DFT results

At the rSCAN level, Ga2B2NAs3 (Amm2) shows a density of states within about 0.2 eV of the Fermi energy of 0.098 states/eV per atom.

According to TM, monoclinic Nb3VN5 (Cm) has a density of states within about 0.2 eV of the Fermi energy of 0.323 states/eV per atom.

According to rSCAN, rhombohedral MoAlO2 (R-3m) (at 8 gigapascals) has a density of states within about 0.2 eV of the Fermi energy of 0.244 states/eV per atom and a ⟨vF⟩ of 6.865 10⁵ m/s.

At the GGA-PBEsol level, orthorhombic V2CoGa (Ama2) shows a density of states within about 0.2 eV of the Fermi energy of 0.909 states/eV per atom.

At the WC level, tetragonal CuAl8 (I4/mmm) ((001) plane strained biaxially by +2%) shows a density of states within about 0.2 eV of the Fermi energy of 0.342 states/eV per atom.

At the DFT-LDA level, hexagonal NbAu2 (P6/mmm) ((11-20) plane strained biaxially by -1.5%) shows a density of states within about 0.2 eV of the Fermi energy of 0.326 states/eV per atom.

At the PBEsol+SOC level, antiperovskite tetracobalt nitride ((001) plane strained biaxially by +1.5%) shows a density of states within about 0.2 eV of the Fermi energy of 1.367 states/eV per atom, a largest on-site spin moment of 1.914 Bohr magnetons and a magnitude of the largest atomic orbital magnetic moment of 0.150 Bohr magnetons. When Co4N (Pm-3m) is measured, the ordered moment is 1.43 μB (film, for Co, 300 K, XMCD).

At the HSE level, Sn2Si7C (R3m) shows a density of states within about 0.2 eV of the Fermi energy of 0.046 states/eV per atom.

At the LAK level, BaSrNiSbO6 (F-43m) shows a density of states within about 0.2 eV of the Fermi energy of 0.167 states/eV per atom.

At the r2SCAN+D3(BJ) level, rutile tungsten(IV) oxide (P4_2/mnm) (remark: doubtful) shows a density of states within about 0.2 eV of the Fermi energy of 0.290 states/eV per atom and a ΔE relative to R3m of 28.40 meV per atom.

At the GGA-PBEsol level, monoclinic Ru7Al3 (C2/m) shows a density of states within about 0.2 eV of the Fermi energy of 0.780 states/eV per atom.

At the optB88-vdW level, tetragonal NbRu3 (I4/mmm) (under uniaxial strain of -3.6% in the [001] direction, other dimensions fixed) shows a density of states within about 0.2 eV of the Fermi energy of 1.083 states/eV per atom, a ⟨vF⟩ of 4.403 10⁵ m/s, a strain energy of 26.06 meV per atom and a σ (uniaxial, tension positive) of -15.31 GPa.

At the SCAN+rVV10 level, rhombohedral Pt3CuSn6 (R-3m) shows a density of states within about 0.2 eV of the Fermi energy of 0.308 states/eV per atom.

According to GGA-PBEsol, A15 V3Au (Pm-3n) (+1.5% biaxial strain in the (111) plane, other dimensions held) has a density of states within about 0.2 eV of the Fermi energy of 1.794 states/eV per atom, a strain energy of 8.609 meV per atom and a mean in-plane normal stress in the tension-positive convention of 6.350 GPa.

According to HSE, B2 TiPt (Pm-3m) has a density of states within about 0.2 eV of the Fermi energy of 0.887 states/eV per atom and a ⟨vF⟩ of 5.398 10⁵ m/s.

According to DFT-LDA, rhombohedral Ta2W3Ti2 (R-3m) has a density of states within about 0.2 eV of the Fermi energy of 1.167 states/eV per atom.

According to MGGAC, TaMoCo5Cu (P4/mmm) has a density of states within about 0.2 eV of the Fermi energy of 0.370 states/eV per atom, a degree of spin polarisation around EF of 9.08 % and a largest on-site spin moment of 1.231 Bohr magnetons.

At the r2SCAN+SOC level, tetragonal BaIn6Sn2 (P4/mmm) (remark: doubtful) shows a density of states within about 0.2 eV of the Fermi energy of 0.622 states/eV per atom.

According to r2SCAN+rVV10, rhombohedral Cu2In2SnSb (R3m) (remark: doubtful) has a density of states within about 0.2 eV of the Fermi energy of 0.307 states/eV per atom.

At the DFT-LDA level, tetragonal Co2CuAl3 (P4/mmm) ((100) plane strained biaxially by +1.5%) shows a density of states within about 0.2 eV of the Fermi energy of 0.426 states/eV per atom, a strain energy of 4.598 meV per atom and a mean in-plane normal stress in the tension-positive convention of 4.156 GPa.

At the r²SCAN level, orthorhombic WCu5 (Amm2) shows a density of states within about 0.2 eV of the Fermi energy of 0.507 states/eV per atom.

At the DFT-LDA level, orthorhombic ordered W1.5Mo0.5Si (Fmm2) shows a density of states within about 0.2 eV of the Fermi energy of 0.616 states/eV per atom.

According to DFT-LDA, orthorhombic Co3AgCu4 (Pmm2) (in the Pt3AgCu4 lattice) has a density of states within about 0.2 eV of the Fermi energy of 0.947 states/eV per atom, a degree of spin polarisation around EF of -61.24 % and a largest on-site spin moment of 1.601 Bohr magnetons.

At the LAK level, SrLa2TaO6 (R-3) (on the lattice of SrLa2RuO6) shows a density of states within about 0.2 eV of the Fermi energy of 0.466 states/eV per atom.